DFT results

Compound  Symmetry  System  Theory  Remark  Result  measured
BaY<sub>3</sub>Pd  Pm-3m  -  LDA  doubtful  density of states N(E) averaged over approximately E<sub>F</sub> ± 0.2 eV 1.453 states/eV per atom  -
Al4N2PAs  Pmm2  -  LDA  -  density of states N(E) averaged over approximately E<sub>F</sub> ± 0.2 eV 0.123 states/eV per atom  -
L10 NiFe  P4/mmm  (110) in-plane biaxial strain of +1%  PBEsol  -  density of states N(E) averaged over approximately E<sub>F</sub> ± 0.2 eV 0.635 states/eV per atom; mean Fermi velocity ⟨v<sub>F</sub>⟩ 4.498 10⁵ m/s; spin polarisation of the electronic states near the Fermi level -31.36 %; maximum local spin moment 2.600 μB; strain energy per atom 1.575 meV/atom; mean in-plane stress σ<sub>∥</sub> (positive = tensile) 2.229 GPa  unstrained NiFe (alloy, Fm-3m): ordered moment 2.6 μB (for Fe, neutron diffuse scattering)
CoAsTe  Pmn2<sub>1</sub>  -  r2SCAN  -  density of states N(E) averaged over approximately E<sub>F</sub> ± 0.2 eV 0.202 states/eV per atom; ρ<sub>0λ</sub> averaged over transport directions 67.10 10⁻¹⁶ Ω m²  -
Cu<sub>2</sub>PS<sub>4</sub>  I-42m  (001) in-plane biaxial strain of +2.4%  MGGAC  -  density of states N(E) averaged over approximately E<sub>F</sub> ± 0.2 eV 0.826 states/eV per atom  -
BaPdGeSi₂  No. 107  -  rev-vdW-DF2  -  density of states N(E) averaged over approximately E<sub>F</sub> ± 0.2 eV 0.356 states/eV per atom  -
Ta<sub>2</sub>Si<sub>3</sub>C<sub>4</sub>Ge  I-4m2  (110) in-plane biaxial strain of -1.5%  LDA  -  density of states N(E) averaged over approximately E<sub>F</sub> ± 0.2 eV 0.531 states/eV per atom  -
SrZn  Cmcm  -  PBEsol  -  density of states N(E) averaged over approximately E<sub>F</sub> ± 0.2 eV 0.928 states/eV per atom; mean Fermi velocity ⟨v<sub>F</sub>⟩ 3.506 10⁵ m/s; free-carrier plasma energy averaged over all directions 4.156 eV; ρ<sub>0λ</sub> averaged over transport directions 13.75 10⁻¹⁶ Ω m²  -
AgIrCuAl3  P2/m  on the lattice of RuIrCuAl3  r2SCAN  -  density of states N(E) averaged over approximately E<sub>F</sub> ± 0.2 eV 0.332 states/eV per atom; free-carrier plasma energy averaged over all directions 6.249 eV; ρ<sub>0λ</sub> averaged over transport directions 11.47 10⁻¹⁶ Ω m²  -
Ga<sub>2</sub>Al<sub>2</sub>N<sub>3</sub>Sb  Cmm2  -  r2SCAN  -  density of states N(E) averaged over approximately E<sub>F</sub> ± 0.2 eV 0.288 states/eV per atom  -
SrRhGe<sub>3</sub>  I4mm  -  PBEsol  -  density of states N(E) averaged over approximately E<sub>F</sub> ± 0.2 eV 0.349 states/eV per atom; arithmetic mean of the Voigt and Reuss shear moduli 40.90 GPa; modulus of elasticity (Hill average) 106.7 GPa; C<sub>11</sub> 143.4 GPa; C<sub>12</sub> 55.01 GPa; C<sub>13</sub> 67.36 GPa  -
TiTaW<sub>2</sub>Si<sub>2</sub>  Fmm2  -  PBEsol  -  density of states N(E) averaged over approximately E<sub>F</sub> ± 0.2 eV 0.758 states/eV per atom; arithmetic mean of the Voigt and Reuss shear moduli 124.6 GPa; modulus of elasticity (Hill average) 318.7 GPa; free-carrier plasma energy averaged over all directions 4.095 eV; ρ<sub>0λ</sub> averaged over transport directions 11.11 10⁻¹⁶ Ω m²; Poisson's ratio from the Hill-averaged bulk and shear moduli 0.279  -
CoCN2  P63/mmc  -  rMS-RPBEl  -  density of states N(E) averaged over approximately E<sub>F</sub> ± 0.2 eV 0.352 states/eV per atom  -
TiRu7  P-6m2  -  HSE06  -  density of states N(E) averaged over approximately E<sub>F</sub> ± 0.2 eV 0.734 states/eV per atom  -
IrIn<sub>6</sub>  P4/mmm  (001) in-plane biaxial strain of -3%  LDA  -  density of states N(E) averaged over approximately E<sub>F</sub> ± 0.2 eV 0.469 states/eV per atom  -
WTiS<sub>2</sub>Se<sub>2</sub>  P3m1  -  r2SCAN+D3(BJ)  -  density of states N(E) averaged over approximately E<sub>F</sub> ± 0.2 eV 0.264 states/eV per atom  -
PdAuIn<sub>2</sub>  P4/mmm  pressure: 10 GPa  HSE06  -  density of states N(E) averaged over approximately E<sub>F</sub> ± 0.2 eV 0.217 states/eV per atom; mean Fermi velocity ⟨v<sub>F</sub>⟩ 11.92 10⁵ m/s  -
In<sub>3</sub>Te<sub>4</sub>  R-3m  uniaxially strained by +0.75% along [1-100]  r2SCAN+D3(BJ)-ATM+SOC  -  density of states N(E) averaged over approximately E<sub>F</sub> ± 0.2 eV 0.204 states/eV per atom  -
AuCu<sub>3</sub>Zn<sub>4</sub>  P4/mmm  [100], [001] shear strain component = +1.5%  r2SCAN  -  density of states N(E) averaged over approximately E<sub>F</sub> ± 0.2 eV 0.241 states/eV per atom; strain energy per atom 0.840 meV/atom; shear stress component 1.325 GPa  -
Sr<sub>2</sub>ZnCd<sub>3</sub>Sn<sub>2</sub>Si<sub>2</sub>  C2  -  SG4  -  density of states N(E) averaged over approximately E<sub>F</sub> ± 0.2 eV 0.305 states/eV per atom  -
Ta<sub>3</sub>Ir  Pm-3n  constrained to the Mo<sub>3</sub>Ir lattice  BEEF-vdW  -  density of states N(E) averaged over approximately E<sub>F</sub> ± 0.2 eV 0.440 states/eV per atom  -
Cu<sub>2</sub>In  C2/c  +2.4% biaxial strain in (010), no Poisson relaxation  LDA  -  density of states N(E) averaged over approximately E<sub>F</sub> ± 0.2 eV 0.287 states/eV per atom  -
PdSnBi<sub>2</sub>  Cmmm  -  r2SCAN  -  density of states N(E) averaged over approximately E<sub>F</sub> ± 0.2 eV 0.562 states/eV per atom  -
Ta<sub>2</sub>NbIr  Fm-3m  -  r2SCAN  -  density of states N(E) averaged over approximately E<sub>F</sub> ± 0.2 eV 0.376 states/eV per atom; mean Fermi velocity ⟨v<sub>F</sub>⟩ 3.447 10⁵ m/s; free-carrier plasma energy averaged over all directions 3.430 eV; ρ<sub>0λ</sub> averaged over transport directions 23.61 10⁻¹⁶ Ω m²  -
LaCu2Ge2  I4/mmm  -  r2SCAN  -  density of states N(E) averaged over approximately E<sub>F</sub> ± 0.2 eV 0.277 states/eV per atom; free-carrier plasma energy averaged over all directions 4.995 eV; unscreened plasma energy in the basal plane 4.903 eV; bare c-axis plasma frequency ω<sub>p</sub>,c 5.174 eV; ρ<sub>0λ</sub> averaged over transport directions 15.63 10⁻¹⁶ Ω m²; ρλ perpendicular to the c-axis 16.96 10⁻¹⁶ Ω m²  -
TaMoAs<sub>2</sub>  Imm2  (100) in-plane biaxial strain of +1%  HSE06  -  density of states N(E) averaged over approximately E<sub>F</sub> ± 0.2 eV 0.273 states/eV per atom; mean Fermi velocity ⟨v<sub>F</sub>⟩ 5.714 10⁵ m/s  -
NiCuIn  Imma  -  r2SCAN+rVV10  -  density of states N(E) averaged over approximately E<sub>F</sub> ± 0.2 eV 0.400 states/eV per atom  -
Hf<sub>2</sub>ScN  P6<sub>3</sub>/mmc  uniaxial strain ∥ [11-20]: +2.4%, transverse dimensions constant  r2SCAN  -  density of states N(E) averaged over approximately E<sub>F</sub> ± 0.2 eV 0.811 states/eV per atom; strain energy per atom 7.888 meV/atom; uniaxial stress (tension positive) 5.817 GPa  -
NbPt<sub>2</sub>  Immm  [100], [001] shear strain component = +4.5%  BEEF-vdW  -  density of states N(E) averaged over approximately E<sub>F</sub> ± 0.2 eV 0.599 states/eV per atom; mean Fermi velocity ⟨v<sub>F</sub>⟩ 5.784 10⁵ m/s; strain energy per atom 7.432 meV/atom; shear stress component 3.224 GPa  -
NiBi2  C2/m  +2.4% uniaxial strain along [001]  HSE06  -  density of states N(E) averaged over approximately E<sub>F</sub> ± 0.2 eV 0.367 states/eV per atom; strain energy per atom 2.630 meV/atom; uniaxial stress (tension positive) 1.472 GPa  -
MnFe<sub>2</sub>Ni<sub>3</sub>  P4/mmm  -  PBEsol+SOC  -  density of states N(E) averaged over approximately E<sub>F</sub> ± 0.2 eV 1.009 states/eV per atom; maximum local spin moment 3.336 μB; maximum on-site orbital magnetic moment (absolute value) 0.053 μB  -
SrZn<sub>3</sub>Al<sub>4</sub>  P4/mmm  -  r2SCAN  -  density of states N(E) averaged over approximately E<sub>F</sub> ± 0.2 eV 0.280 states/eV per atom  -